Formula; Symmetry; Case; Theory; Remark; Theoretical Eg [eV]; lab value
cubic barium chloride; -; -; PBE0@PBE; -; 7.72; -
tantalum tungsten titanium silicide TaWTi2Si4; Pmm2, orthorhombic; +2% (100) biaxial strain, out-of-plane dimension fixed; PBEsol; -; 0.00; -
tin silicide SnSi5; Cmc21, orthorhombic; -; HSE06@PBE; -; 0.77; -
gallium aluminum nitride GaAl3N4; P-43m, cubic; -; PBE+D3; -; 3.42; Al0.75Ga0.25N (alloy, wurtzite, P63mc): band gap 5.25 eV (film, 300 K, deep-UV photoluminescence)
scandium aluminum nitride ScAlN2; P4/mmm, tetragonal; -; HSE06; -; 1.86; -
hexagonal-diamond germanium; P63/mmc, hexagonal; -; LAK; doubtful: the gap is so narrow that the bands may be crossed or inverted; 0.11; -
CuSiSb2; P4/mmm, tetragonal; pressurized to 6 GPa; PBE; -; 0.00; -
HfSnS2Se2; P3m1, trigonal; -; PBE+D3(BJ); -; 0.63; -
Y3GeN3O2; Fmm2; -0.75% biaxial strain in the (001) plane; LDA; -; 2.07; -
CaMg2Bi2; P-3m1; +1% biaxial strain in the (0001) plane; r²SCAN; -; 1.00; -
SrZn2PAs; P3m1, trigonal; -; LDA; -; 0.52; -
LaLuO3; P3m1; +0.8% biaxial strain in the (0001) plane; HSE06; -; 5.74; LaLuO3 (Pnma): optical gap 5.6 eV (at an unstated temperature, on a single crystal)
cotunnite (lead chloride); -; -; PBE; -; 3.75; band gap 4.86 eV (probably a direct gap, at an unstated temperature, from optical spectra, on microcrystals embedded in NaCl)
MgZnO2; P3m1; +0.75% uniaxial strain along [0001]; PBEsol; -; 1.48; MgZnO2 (alloy, P63mc): band gap 4.5 eV (film)
GeSi2; P-3m1, trigonal; under biaxial strain of +2.4% in the (0001) plane; PBEsol; -; 0.35; -
lanthanum yttrium chromium oxide LaYCr2O6; R3, rhombohedral; pressurized to 5 GPa; PBE0; -; 5.23; -